Compound	Space group	Case	lab value	Method	Remark	Result
orthorhombic calcium magnesium telluride (Ca₂MgTe₃)	Cmcm, no. 63	-	-	PBEsol	-	mean clamped-ion dielectric constant 5.589; zero-frequency electronic refractive index (directional average) 2.364
cubic zinc iridium selenide (ZnIr₂Se₄)	Fd-3m, no. 227	-	-	PBEsol	doubtful	mean clamped-ion dielectric constant 15.46; direction-averaged lattice contribution to the thermal conductivity at room temperature 17.28 W m⁻¹ K⁻¹; mean phonon thermal conductivity κph at room temperature, excluding phonon-isotope scattering 17.62 W m⁻¹ K⁻¹; zero-frequency electronic refractive index (directional average) 3.932
Ga5PAs4	R3m	-	GaP0.2As0.8 (alloy, F-43m): thermal conductivity 0.2 W/(cm K) (polycrystal, 273 K, Te-, Se- or Si-doped, n = 2-4e18 cm-3)	PBEsol	doubtful	mean clamped-ion dielectric constant 13.23; direction-averaged lattice contribution to the thermal conductivity at room temperature 29.27 W m⁻¹ K⁻¹; basal-plane (⊥ c) lattice thermal conductivity at room temperature 31.88 W m⁻¹ K⁻¹; lattice thermal conductivity parallel to c (300 K) 24.06 W m⁻¹ K⁻¹; mean phonon thermal conductivity κph at room temperature, excluding phonon-isotope scattering 29.81 W m⁻¹ K⁻¹; zero-frequency electronic refractive index (directional average) 3.637
orthorhombic Sr₄SeTeS₂	Cmmm, no. 65	-	-	PBEsol	-	mean clamped-ion dielectric constant 5.379; zero-frequency electronic refractive index (directional average) 2.319
BaPdO3	P63/mmc	-	-	PBEsol	-	mean clamped-ion dielectric constant 5.810; zero-frequency electronic refractive index (directional average) 2.410
monoclinic Mg₂CdZnSe₂S₂	C2, no. 5	-	-	r²SCAN	-	mean clamped-ion dielectric constant 4.891; zero-frequency electronic refractive index (directional average) 2.211
monoclinic NaICl₂	C2/c, no. 15	-	-	r²SCAN	-	mean clamped-ion dielectric constant 3.318; zero-frequency electronic refractive index (directional average) 1.821
RbScSe2	R-3m	-	-	PBEsol	-	mean clamped-ion dielectric constant 6.708; zero-frequency electronic refractive index (directional average) 2.590
triclinic KHBrI	P1, no. 1	-	-	r²SCAN	-	mean clamped-ion dielectric constant 2.585; zero-frequency electronic refractive index (directional average) 1.608
Cs2Sr2PAs	P4mm	-	-	PBEsol	doubtful	mean clamped-ion dielectric constant 6.267; direction-averaged lattice contribution to the thermal conductivity at room temperature 0.868 W m⁻¹ K⁻¹; basal-plane (⊥ c) lattice thermal conductivity at room temperature 1.015 W m⁻¹ K⁻¹; lattice thermal conductivity parallel to c (300 K) 0.574 W m⁻¹ K⁻¹; mean phonon thermal conductivity κph at room temperature, excluding phonon-isotope scattering 0.869 W m⁻¹ K⁻¹; zero-frequency electronic refractive index (directional average) 2.503
orthorhombic MgZn₃Se₃Te	Amm2, no. 38	-	-	r²SCAN	-	mean clamped-ion dielectric constant 6.153; zero-frequency electronic refractive index (directional average) 2.480
rhombohedral KGaSbH	R3m, no. 160	-	-	r2SCAN+D4	-	mean clamped-ion dielectric constant 7.649; zero-frequency electronic refractive index (directional average) 2.766
cubic Rb₆OTe₂	Fm-3m, no. 225	-	-	N12	doubtful	mean clamped-ion dielectric constant 4.309; zero-frequency electronic refractive index (directional average) 2.076
LuNbO4	P4/nbm	-	-	r2SCAN+D3(BJ)	-	mean clamped-ion dielectric constant 4.753; zero-frequency electronic refractive index (directional average) 2.180; signed birefringence (nε − nω) 0.061
triclinic RbLi₂BiBr₃Cl₃	P1, no. 1	-	-	r2SCAN+D4	-	mean clamped-ion dielectric constant 2.927; zero-frequency electronic refractive index (directional average) 1.711
hexagonal sodium beryllium arsenide (NaBeAs)	P6₃/mmc, no. 194	-	-	r2SCAN+D3(BJ)	-	mean clamped-ion dielectric constant 7.140; zero-frequency electronic refractive index (directional average) 2.672
monoclinic K₆F₄BrCl	C2/m, no. 12	-	-	r2SCAN+D3(BJ)	-	mean clamped-ion dielectric constant 2.107; zero-frequency electronic refractive index (directional average) 1.452
monoclinic Ge₄S₂SeTe	Cm, no. 8	-	-	HLE16	doubtful	mean clamped-ion dielectric constant 22.22; zero-frequency electronic refractive index (directional average) 4.714
triclinic Mg₂Zn₄Se₄STe	P1, no. 1	-	-	r2SCAN+D3(BJ)-ATM	-	mean clamped-ion dielectric constant 5.660; zero-frequency electronic refractive index (directional average) 2.379
orthorhombic CsTlInNbTe₄	I222, no. 23	-	-	PBEsol	doubtful	mean clamped-ion dielectric constant 9.644; zero-frequency electronic refractive index (directional average) 3.106
monoclinic Cs₂BaCaZnSe₄	Cm, no. 8	-	-	r2SCAN+D3(BJ)	-	mean clamped-ion dielectric constant 4.113; zero-frequency electronic refractive index (directional average) 2.028
Ti2Rh2AsP	P-4m2	-	-	PBEsol	doubtful	mean clamped-ion dielectric constant 18.05; zero-frequency electronic refractive index (directional average) 4.248
monoclinic RbSnInBr₄Cl₂	C2, no. 5	-	-	r²SCAN	-	mean clamped-ion dielectric constant 3.173; zero-frequency electronic refractive index (directional average) 1.781
monoclinic cesium silver cadmium oxide (CsAgCdO₂)	C2/m, no. 12	-	-	PBEsol	doubtful	mean clamped-ion dielectric constant 5.112; zero-frequency electronic refractive index (directional average) 2.261
monoclinic cadmium tin oxide (Cd₂Sn₃O₈)	C2/m, no. 12	at a pressure of 3 GPa	-	r2SCAN+D3(BJ)	-	mean clamped-ion dielectric constant 3.955; zero-frequency electronic refractive index (directional average) 1.989
orthorhombic Cs₄Au₂SbAs	Amm2, no. 38	-	-	AK13	-	mean clamped-ion dielectric constant 5.321; zero-frequency electronic refractive index (directional average) 2.307
orthorhombic rubidium telluride (RbTe)	Pbam, no. 55	-	-	r²SCAN	doubtful	mean clamped-ion dielectric constant 5.262; zero-frequency electronic refractive index (directional average) 2.294
MgCdSi2Sb3P	P1	-	-	PBEsol	doubtful	mean clamped-ion dielectric constant 14.34; zero-frequency electronic refractive index (directional average) 3.787
orthorhombic SrCa₂SSe₂	Immm, no. 71	under biaxial strain of -3.6% in the (001) plane	-	r2SCAN+D3(BJ)	-	mean clamped-ion dielectric constant 4.933; zero-frequency electronic refractive index (directional average) 2.221
cubic sodium gold bromide (Na₂AuBr)	Fm-3m, no. 225	-	-	PBEsol	doubtful	mean clamped-ion dielectric constant 5.912; zero-frequency electronic refractive index (directional average) 2.431
cubic barium zirconium oxide (Ba₆ZrO₈)	Fm-3m, no. 225	-	-	PBEsol	-	mean clamped-ion dielectric constant 4.007; zero-frequency electronic refractive index (directional average) 2.002; signed birefringence (nε − nω) 0.000
CdP2	Pna21	-1.5% uniaxial strain along [010], other dimensions held	unstrained CdP2 (P43212): refractive index 3.281 (single crystal, at 632.8 nm, along c, 293 K); unstrained CdP2 (tetragonal): electronic permittivity 7.7 (single crystal, along c, 300 K, infrared reflectivity oscillator fit)	HLE16	-	mean clamped-ion dielectric constant 7.160; zero-frequency electronic refractive index (directional average) 2.676